Calculated properties

With TASK, we obtain for TiSiC$_{2}$ (space group P3m1, No. 156) (at 6 GPa) a calculated lowest direct bandgap of 1.379 eV. Calculations on Sr$_{3}$Ca$_{3}$PbS$_{8}$ (space group R$\bar{3}$m, No. 166) with TASK yield a calculated lowest direct bandgap of 0.971 eV. Calculations on Ga2AlNP2 (space group I-4m2) (-1.2% biaxial strain in the (001) plane) with rSCAN yield a calculated lowest direct bandgap of 0.921 eV. Calculations on Mg$_{3}$SSe$_{2}$ (space group Immm, No. 71) (at 2.5 GPa) with DD-RSH-CAM yield a calculated lowest direct bandgap of 3.266 eV. With HSE12, we obtain for In$_{4}$N$_{3}$P (space group I$\bar{4}$2m, No. 121) a calculated lowest direct bandgap of 0.557 eV. Calculations on CuInSiS$_{4}$ (space group I$\bar{4}$, No. 82) with DD-RSH-CAM yield a calculated lowest direct bandgap of 3.470 eV. Calculations on ordered Cd$_{0.4}$Hg$_{0.6}$Se (space group R3m, No. 160) with HISS yield a calculated lowest direct bandgap of 0.704 eV. With r2SCAN+D3(BJ), we obtain for CdHg$_{2}$ZnTeS$_{3}$ (space group Amm2, No. 38) a calculated lowest direct bandgap of 0.427 eV. Calculations on MgHg$_{3}$SSe$_{2}$Te (space group Cm, No. 8) (+2.4% biaxial strain in the (100) plane) with PBEsol0 yield a calculated lowest direct bandgap of 1.125 eV. In experiments on Ba3GeS4O (orthorhombic antiperovskite-type, Pca21), the band gap is 3.63 eV (powder, diffuse reflectance spectroscopy). With HSE06 hybrid DFT, we obtain for Ba$_{3}$GeS$_{4}$O (space group R3m, No. 160) a calculated lowest direct bandgap of 3.651 eV. Calculations on Rb$_{2}$AgTlI$_{4}$ (space group P2/m, No. 10) with DSH+SOC yield a calculated lowest direct bandgap of 4.745 eV. Calculations on Sr$_{2}$CN$_{2}$ClBr (space group Cm, No. 8) with HSE06 hybrid DFT yield a calculated lowest direct bandgap of 5.770 eV. With evGW0@PBEsol, we obtain for K$_{2}$CuIrH$_{6}$ (space group P$\bar{3}$m1, No. 164) (-0.5% biaxial strain in the (0001) plane) a calculated lowest direct bandgap of 3.748 eV. Experimentally, GaP0.8As0.2 (alloy, F-43m) has a smallest direct gap of 2.44 eV (polycrystal, 1e+17 carriers per cm³, 300 K, electroreflectance). Calculations on ordered GaP$_{0.8}$As$_{0.2}$ (space group I$\bar{4}$m2, No. 119) with HSE06 hybrid DFT yield a calculated lowest direct bandgap of 2.197 eV. With HSE06 hybrid DFT, we obtain for AlInGaBAs$_{4}$ (space group Pm, No. 6) (at 1.5 GPa) a calculated lowest direct bandgap of 1.067 eV. With DFT (PBEsol), we obtain for BeMgSi$_{2}$As$_{4}$ (space group I$\bar{4}$2m, No. 121) a calculated lowest direct bandgap of 0.442 eV.